First-principles data

When ZnCs2GeSe4 in P4/nbm is calculated with DFT (LDA) (remark: doubtful: it includes the strain energy of another functional's geometry), the formation enthalpy is -0.82 eV per atom.
We ran DFT-HSE06 on ZnO2 in Pa-3 (+2% uniaxial strain along [110]) and found that its lowest photon energy hν with α ≥ 10 μm⁻¹ is 4.760 eV, its reflectance at 589 nm is 8.937 %, its RI at 589 nm is 1.853, its extinction coefficient at 589 nm is 0.000, its RI at 193 nm is 2.018 and its extinction coefficient at 193 nm is 0.252.
We ran DFT-PBEsol on chalcopyrite ZnGeAs2 (uniaxial strain ∥ [100]: +0.8%) (remark: doubtful: the gap is so narrow that the bands may be crossed or inverted) and found that its computed minimum direct band gap is 0.114 eV. Measurements on unstrained ZnGeAs2 (I-42d) find a band gap of 1.15 eV.
We ran DFT-PBEsol on Al7P3AsSb3 in Imm2 and found that its cell volume per atom is 19.3 Å³/atom.
We ran DFT-HSE06 on Al2PAs in R3m ((10-10) plane strained biaxially by -2.4%) and found that its longest Al–neighbour distance in the first coordination sphere is 2.421 angstrom and its lattice strain Δd/d0 of the (10-10) planes is 1.638 %.
We ran DFT-HSE06 on β′-RuTa ((100) plane strained biaxially by +0.5%) and found that its near-Fermi-level density of states (DOS, window half-width ≈ 0.2 eV) is 0.633 states/eV per atom and its mean magnitude of the group velocity on the Fermi surface is 7.256 10⁵ m/s.
We ran PET-OMat-S (machine-learned potential) on RhPtCa2Si2 in P2_1/m ((001) plane strained biaxially by -0.75%) and found that its cell volume per atom is 19.9 Å³/atom.
We ran DFT-r2SCAN on LaLuNi4Ga2 in P-6m2 and found that its near-Fermi-level density of states (DOS, window half-width ≈ 0.2 eV) is 0.559 states/eV per atom, its G_Hill is 36.92 GPa, its isotropic Young's modulus in the Voigt–Reuss–Hill (VRH) scheme is 98.33 GPa, its elastic stiffness constant C11 is 191.1 GPa, its elastic stiffness constant C12 is 91.79 GPa and its elastic stiffness constant C13 is 57.06 GPa.
When MoW3Se7Te in P3m1 is calculated with GFN1-xTB (tight binding), the elastic stiffness constant C33 is 94.06 GPa, the elastic stiffness constant C44 is 20.47 GPa and the νH is 0.200.
We ran WC on RuZrTi2N4 in P-6m2 and found that its near-Fermi-level density of states (DOS, window half-width ≈ 0.2 eV) is 0.683 states/eV per atom.
When YZnGa in P63/mmc is calculated with DFT-r2SCAN, the near-Fermi-level density of states (DOS, window half-width ≈ 0.2 eV) is 0.386 states/eV per atom.
When ZnO in P3m1 (+2.4% uniaxial strain along [11-20], other dimensions held) is calculated with DFT-r2SCAN, the direction-averaged hole mass mh (harmonic mean) is 0.580 m_0, the median energy of optical transitions is 7.679 eV, the energy difference ΔE with respect to the unstrained lattice is 4.478 meV per atom and the uniaxial stress (+ tensile, − compressive) is 5.032 GPa. Experiment gives unstrained ZnO (P63mc) a hole mass of 0.59 m_e (overall value).
When Ge4STe3 in R3m is calculated with DFT-PBEsol, the formation enthalpy is -0.13 eV per atom.
When Ag6Au2Sb in Immm is calculated with DFT-r2SCAN (remark: doubtful), the near-Fermi-level density of states (DOS, window half-width ≈ 0.2 eV) is 0.241 states/eV per atom.
We ran DFT-PBEsol on beta-Cr2N in P-31m (uniaxial strain ∥ [1-100]: +3%) and found that its near-Fermi-level density of states (DOS, window half-width ≈ 0.2 eV) is 1.010 states/eV per atom, its energy difference ΔE with respect to the unstrained lattice is 8.801 meV per atom and its uniaxial stress (+ tensile, − compressive) is 10.34 GPa.
When MnAgK2Br6 in C2/m (ferromagnetic configuration) is calculated with DFT-HSE06, the total magnetic moment per atom is 0.40 μ_B/atom.
When C10H8N2S2 in P2_1/c (at a pressure of 4.5 GPa) is calculated with HSE06+D3, the cell volume per atom is 8.9 Å³/atom. In the lab, C10H8N2S2 (P21/c) at ambient pressure shows a volume of 10.94 Å³/atom (153 K, diffraction).
When an atomically thin sheet of MoTa2S6 is calculated with DFT-PBEsol, the formation enthalpy is -1.04 eV per atom.
We ran rev-vdW-DF2 on Al2BiLuO6 in P4/mmm (remark: doubtful: it includes the strain energy of another functional's geometry) and found that its formation enthalpy is -2.80 eV per atom.
We ran DFT-r2SCAN on PdAg2O2 in Immm ((010) plane strained biaxially by -1%) and found that its cell volume per atom is 13.5 Å³/atom. As measured, unstrained PdAg2O2 (Immm) has a volume of 13.56 Å³/atom (diffraction).
We ran OFR2 on B4NAsSb2 in P3m1 (remark: doubtful: it includes the strain energy of another functional's geometry) and found that its formation enthalpy is 0.48 eV per atom.
We ran PET-MAD-S 1.6 (machine-learned potential) on TiNbZn4 in F-43m (-3% biaxial strain in the (001) plane) and found that its energy difference ΔE with respect to the unstrained lattice is 23.84 meV per atom and its ⟨σ∥⟩ (tension positive) is -9.113 GPa.
When Ni2PdCo3 in P2/m is calculated with DFT-r2SCAN, the polycrystalline longitudinal sound velocity is 5.566 km s⁻¹, the transverse sound velocity vt of the polycrystalline aggregate is 2.634 km s⁻¹ and the elastic-constant Debye temperature TD is 390.6 K.
We ran PET-OMat-S (machine-learned potential) on Ti2Mn2Rh2AlGe in P-4m2 and found that its lowest zone-centre optic mode frequency (negative when imaginary) is 145.4 cm⁻¹.